Computed values

Task: estimate the PET-OMat-S (machine-learned potential) result for Ni2ZnC (space group Fm-3m) (remark: without LO-TO splitting).
Answer: maximum zone-center phonon frequency (no LO-TO splitting) 271 1/cm

Q: What does DFT (PBE) give for TaIr₃ (space group Pm-3m) (in the HfIr₃ lattice) (remark: without LO-TO splitting)?
A: The maximum zone-center phonon frequency (no LO-TO splitting) is 155 1/cm.

Q: What does DFT (PBE) give for a sheet of HfSe2 (+1.6% uniaxial strain in its plane, at right angles to a shortest lattice vector) (remark: without LO-TO splitting)?
A: The maximum zone-center phonon frequency (no LO-TO splitting) is 219 1/cm.

Task: estimate the DFT (PBEsol) result for hexagonal La₂O₂S (space group P-3m1) (+2.4% isotropic strain within the (11-20) plane) (remark: without LO-TO splitting).
Answer: maximum zone-center phonon frequency (no LO-TO splitting) 389 1/cm

Task: estimate the DFT (PBE) result for Tl₃VSe₄ (space group I-43m) (remark: without LO-TO splitting).
Answer: maximum zone-center phonon frequency (no LO-TO splitting) 361 1/cm
In the lab, it shows a highest zone-centre phonon of 366 cm⁻¹ (at 300 K, by Raman spectroscopy).

Q: What does PBE+D3(BJ) give for ordered W₀.₅Mo₀.₅SSe (space group P-6m2) (+1% isotropic strain within the (0001) plane) (remark: without LO-TO splitting)?
A: The maximum zone-center phonon frequency (no LO-TO splitting) is 419 1/cm.

Q: What does SevenNet-0 (machine-learned potential) give for MgZn2 (space group Fd-3m) (on the lattice of MgCu2) (remark: without LO-TO splitting)?
A: The maximum zone-center phonon frequency (no LO-TO splitting) is 387 1/cm.

Task: estimate the DFT (PBEsol) result for ordered Sn₀.₂Si₀.₈C (space group I-4m2) (at 10 GPa) (remark: without LO-TO splitting).
Answer: maximum zone-center phonon frequency (no LO-TO splitting) 920 1/cm

Q: What does PET-OMat-S+D3(BJ) (machine-learned potential) give for Se (space group P3₁21) (-3% isotropic strain within the (0001) plane) (remark: without LO-TO splitting)?
A: The maximum zone-center phonon frequency (no LO-TO splitting) is 200 1/cm.
Experimentally, unstrained Se (chain-structured selenium, P3121) has a highest zone-centre phonon of 236 cm⁻¹ (powder, Raman spectroscopy).

Task: estimate the MACE-MPA-0+D3(BJ) (machine-learned potential) result for ordered W₀.₅Mo₀.₅Te₂ (space group P-6m2) (remark: without LO-TO splitting).
Answer: maximum zone-center phonon frequency (no LO-TO splitting) 261 1/cm

Q: What does DFT (PBEsol) give for AlSb (space group F-43m) (at 3 GPa) (remark: without LO-TO splitting)?
A: The maximum zone-center phonon frequency (no LO-TO splitting) is 330 1/cm.
As measured, AlSb (F-43m) at ambient pressure has a highest zone-centre phonon of 319 cm⁻¹ (infrared reststrahlen reflectivity).

Q: What does DFT (PBEsol) give for ordered Ga₀.₂₅Al₀.₇₅As (space group Amm2) (+2.4% isotropic strain within the (100) plane) (remark: without LO-TO splitting)?
A: The maximum zone-center phonon frequency (no LO-TO splitting) is 365 1/cm.

Q: What does PET-MAD-S 1.6 (machine-learned potential) give for In6PAs3Sb2 (space group P3m1) (remark: without LO-TO splitting)?
A: The maximum zone-center phonon frequency (no LO-TO splitting) is 315 1/cm.

Q: What does MACE-MPA-0 (machine-learned potential) give for rock-salt BaSe (space group Fm-3m) (remark: without LO-TO splitting)?
A: The maximum zone-center phonon frequency (no LO-TO splitting) is 106 1/cm.
Experimentally, it has a highest zone-centre phonon of 100 cm⁻¹ (infrared reflection TO mode).

Q: What does DFT (PBEsol) give for ordered Cd₀.₅Zn₀.₅SnO₃ (space group R3) (remark: without LO-TO splitting)?
A: The maximum zone-center phonon frequency (no LO-TO splitting) is 601 1/cm.

Q: What does DFT (PBEsol) give for BaSi₂ (space group P6/mmm) (at 1.5 GPa) (remark: without LO-TO splitting)?
A: The maximum zone-center phonon frequency (no LO-TO splitting) is 454 1/cm.
In the lab, BaSi2 (orthorhombic, Pnma) shows a highest zone-centre phonon of 486 cm⁻¹ (film, Raman microscopy).

Q: What does PET-OMat-S (machine-learned potential) give for In₄NPSb₂ (space group R3m) (remark: without LO-TO splitting)?
A: The maximum zone-center phonon frequency (no LO-TO splitting) is 477 1/cm.

Q: What does DFT (PBEsol) give for ordered Mg₀.₅Cd₀.₅Te (space group R3m) (+0.75% isotropic strain within the (0001) plane) (remark: without LO-TO splitting)?
A: The maximum zone-center phonon frequency (no LO-TO splitting) is 247 1/cm.

Q: What does SevenNet-l3i5 (machine-learned potential) give for ordered BaHf₀.₅Zr₀.₅Se₃ (space group P-3m1) (remark: without LO-TO splitting)?
A: The maximum zone-center phonon frequency (no LO-TO splitting) is 234 1/cm.

Task: estimate the GFN1-xTB (tight binding) result for ordered GaP₀.₂As₀.₆Sb₀.₂ (space group R3m) (in the In₅PAs₃Sb lattice) (remark: without LO-TO splitting).
Answer: maximum zone-center phonon frequency (no LO-TO splitting) 230 1/cm

Q: What does DFT (PBE) give for ordered Cd₀.₈Hg₀.₂Se (space group I-4) (remark: without LO-TO splitting)?
A: The maximum zone-center phonon frequency (no LO-TO splitting) is 185 1/cm.

Q: What does DFT-LDA give for InN (space group F-43m) (-1.5% isotropic strain within the (001) plane) (remark: without LO-TO splitting)?
A: The maximum zone-center phonon frequency (no LO-TO splitting) is 487 1/cm.
In experiments on InN (F-43m), the highest zone-centre phonon is 457 cm⁻¹ (film, Raman scattering).

Task: estimate the PET-OMAD-S (machine-learned potential) result for zinc-blende GaSb (space group F-43m) (+3% uniaxial strain along [111]) (remark: without LO-TO splitting).
Answer: maximum zone-center phonon frequency (no LO-TO splitting) 211 1/cm
Experimentally, GaSb (F-43m) has a highest zone-centre phonon of 226 cm⁻¹ (by Raman scattering, on a bulk sample).

Q: What does PBE+D3(BJ) give for ordered In₀.₂₅Ga₀.₇₅Se₀.₇₅S₀.₂₅ (space group P3m1) (remark: without LO-TO splitting)?
A: The maximum zone-center phonon frequency (no LO-TO splitting) is 300 1/cm.